formula & symmetry & system & method & remark & result \\
\hline
ThCu$_2$SrS$_4$ (100) & P2/m & - & r2SCAN meta-GGA & - & ionization potential 5.58 eV \\
YLaS$_3$ & Ibca & - & an estimate of Ce³⁺'s light (PBEsol ΔSCF and a learned potential's force constants) & - & estimated Stokes shift of Ce³⁺ 0.26 eV; estimated width of each of Ce³⁺'s two emission bands at 300 K 203 meV \\
NbTiB$_4$ & Pmmm & - & DFT-LDA & - & magnetic moment 0.00 μB/atom \\
Sn$_2$Pd & Fm$\bar{3}$m & - & r2SCAN meta-GGA & - & bulk modulus 90 GPa \\
In8Ge7O24(CO4) & Cm & (10-2) surface & r2SCAN meta-GGA & may be polar & surface energy 0.99 J/m2 \\
TaTi$_5$O$_3$ (11$\bar{2}$2) & P31m & - & r2SCAN meta-GGA & - & surface energy 1.92 J/m2 \\
Co$_2$SeS$_3$ & P2$_1$ & - & r2SCAN meta-GGA & - & formation energy -0.41 eV/atom \\
ScNd$_2$Si$_2$ & P4/mbm & - & r2SCAN meta-GGA & - & density 5.35 g/cm³; energy above competing phases -10 meV/atom; states at Fermi level 0.59 per eV per atom \\